Simulation summary

PbMgSe₂ [P6̄m2, No. 187] / PBE (remark: doubtful) / density of states within about 0.2 eV of the Fermi level: 0.195 states/eV per atom
B2 NiAl [Pm-3m], on the lattice of NiMn / r2SCAN / density of states within about 0.2 eV of the Fermi level: 0.421 states/eV per atom / mean Fermi velocity: 7.378 10⁵ m/s / largest spin moment on one atom: 0.000 μB
ZrMoCN [P3m1] / r2SCAN / calculated band gap: 0.00 eV
cubic SrHfO₃ [Pm3̄m, No. 221] / HSE06 / calculated smallest direct gap: 5.688 eV [observed: SrHfO3 (Pnma): band gap = 6.1 eV (film, spectroscopic ellipsometry)]
AlGaMgSe₄ [R3m, No. 160] / PBE / density: 4.199 g/cm³ / mean distance to the nearest neighbour: 2.502 Å / lattice constant a: 3.936 Å / lattice constant c: 38.63 Å / mean distance from the Se site to its first shell of neighbours: 2.646 Å
hexagonal-diamond Ge, -2.25% uniaxial strain along [11-20], other dimensions held / PET-OMAD-S (machine-learned potential) / lowest optical phonon at the zone centre (negative if imaginary): 54.30 cm⁻¹
BaPbSn₂O₆ [P4/mmm, No. 123] / MS2 / volume: 13.7 Å³ per atom
LiBr [Pm-3m] / SevenNet-0+D3(BJ) (machine-learned potential) / energy relative to the rocksalt structure: 241.8 meV/atom
Cr3Si-type V₃As, +1.5% biaxial strain in the (110) plane / PBE / energy relative to the unstrained cell: 6.355 meV/atom / mean in-plane stress, positive in tension: 5.146 GPa
HfSe2, sheet, on the lattice of TiSe2 / WC / density of states within about 0.2 eV of the Fermi level: 0.218 states/eV per atom
CuSiSb₂ [P4/mmm, No. 123], at 6 GPa / PBEsol / lattice constant a: 3.204 Å / lattice constant c: 7.133 Å / density: 7.601 g/cm³ / mean distance to the nearest neighbour: 2.858 Å / shortest distance from Sb to its first shell of neighbours: 2.832 Å / longest distance from Sb to its first shell of neighbours: 3.398 Å
GeSSe [P3m1, No. 156] / PET-OMAD-S+D3(BJ) (machine-learned potential) / lowest optical phonon at the zone centre (negative if imaginary): 164.2 cm⁻¹
MnAgAl4 [I4/mmm] / PBE / density: 4.251 g/cm³ / mean distance to the nearest neighbour: 2.585 Å / lattice constant a: 6.158 Å / lattice constant c: 5.577 Å / mean distance from the Ag site to its 10 nearest neighbours: 2.626 Å
ZnTe [P6₃mc, No. 186], at 4 GPa / HSE06@PBE / calculated smallest direct gap: 2.615 eV [observed: ZnTe (F-43m) at ambient pressure: band gap = 2.39 eV (2 K)]
CdZn5SeTe5 [P3m1], +1.6% biaxial strain in the (11-20) plane / PET-OMAD-S (machine-learned potential) / energy relative to the unstrained cell: 3.910 meV/atom / mean in-plane stress, positive in tension: 1.377 GPa
Sn₃GeSi₂N₈ [Pm, No. 6] / r2SCAN / shortest distance from Ge to its first shell of neighbours: 1.828 Å / longest distance from Ge to its first shell of neighbours: 1.882 Å